rock-salt CdTe (Fm-3m), -1.5% biaxial strain in the (111) plane
functional: r²SCAN
average volume per atom: 27.8 Å³ per atom
lab value: unstrained CdTe (F-43m): volume 34.01 Å³/atom (diffraction)

LaPtSn2Si (I4mm, No. 107)
functional: GGA-PBEsol
enthalpy of formation: -0.74 eV atom⁻¹

TiGeO4 (I-4, No. 82)
functional: optPBE-vdW
median of the energy distribution of optical transitions: 7.372 eV

MgZrTe2 (P6_3/mmc, No. 194), under 2 GPa pressure
functional: HSE
average volume per atom: 24.2 Å³ per atom

ScFeCr2O6 (R3, No. 146)
functional: MS-PBEl
remark: not the ground state; doubtful: it includes the strain energy of another functional's geometry
enthalpy of formation: -2.22 eV atom⁻¹

SrMg3PbN4 (Cm, No. 8)
functional: r²SCAN
average volume per atom: 14.6 Å³ per atom

Zr5Mo2 (I4/mmm)
functional: r2SCAN+rVV10
density of states N(E) averaged over approximately EF ± 0.2 eV: 1.101 states/eV per atom

ZnGa2Se4 (Fd-3m, No. 227), -4.5% axial strain in the [110] direction
functional: GGA-PBEsol
average volume per atom: 21.2 Å³ per atom